First-principles data

Calculations on monoclinic ordered Sn<sub>0.2</sub>Ge<sub>0.8</sub>Te (space group Cm, #8) (-1% axial strain in the [100] direction) with PBEsol (remark: doubtful: the gap is so narrow that the bands may be inverted) yield a hole mass (harmonic mean over directions) of 0.084 m_e.
Calculations on orthorhombic CuPt<sub>5</sub> (space group Cmmm, #65) with SevenNet-l3i5 (machine-learned potential) yield a lowest optical phonon at the zone centre (negative if imaginary) of 93.69 cm⁻¹.
With EAM (force field), we obtain for cubic Co<sub>2</sub>Ta (space group Fd-3m, #227) (-1.5% axial strain in the [111] direction) a volume of 13.0 Å³/atom. Experiment gives unstrained Co2Ta (Fd-3m) a volume of 12.59 Å³/atom (diffraction).
With HSE06, we obtain for wurtz-stannite Cu<sub>2</sub>S<sub>4</sub>SiZn (-0.75% axial strain in the [001] direction) a volume of 18.2 Å³/atom. Measurements on unstrained Cu2S4SiZn (Pmn21) find a volume of 18.26 Å³/atom (296 K, diffraction).
With r2SCAN, we obtain for rhombohedral Fe<sub>17</sub>Lu<sub>2</sub> (space group R-3m, #166) a net moment of 2.17 μB/atom. As measured, Fe17Lu2 (P63/mmc) has a saturation moment per atom of 1.83 μB.
With PBEsol, we obtain for trigonal Cu<sub>2</sub>F<sub>6</sub>Li (space group P321, #150) (remark: doubtful: two programs disagree under PBEsol) a volume of 10.4 Å³/atom.
With rev-vdW-DF2, we obtain for ReSnNb₂Se₈ (space group No. 8) (+2.25% axial strain in the [010] direction) (remark: doubtful: the average over energy may be far from the value at the Fermi level itself, and can even change the other way) a density of states within about 0.4 eV of the Fermi level of 0.440 states/eV per atom.
Calculations on monoclinic Al<sub>6</sub>As<sub>2</sub>N<sub>3</sub>Sb (space group Cm, #8) (same cell size and shape as Ga<sub>6</sub>N<sub>3</sub>As<sub>2</sub>Sb) with r2SCAN yield a density of states within about 0.4 eV of the Fermi level of 0.108 states/eV per atom.
With r2SCAN, we obtain for Nb6AlGaC2 (space group Amm2) (+2% biaxial strain in the (010) plane) a longest distance from Nb to its first shell of neighbours of 2.221 Å and a strain normal to the (010) plane of -2.082 %.
Calculations on Rh4P4Se3S (space group R3) with r2SCAN (remark: doubtful) yield a mean electron mass of 0.55 m_e.
With PBEsol, we obtain for MnNi10 (space group C2/m) a density of 9.197 g/cm³, a mean distance to the nearest neighbour of 2.440 Å, a lattice constant a of 12.55 Å, a lattice constant b of 3.481 Å, a lattice constant c of 5.499 Å and a β of the conventional cell of 105.2 °.
Calculations on Co3Al4 (space group I4/mmm) with HSE06 yield a net moment of 0.51 μB/atom.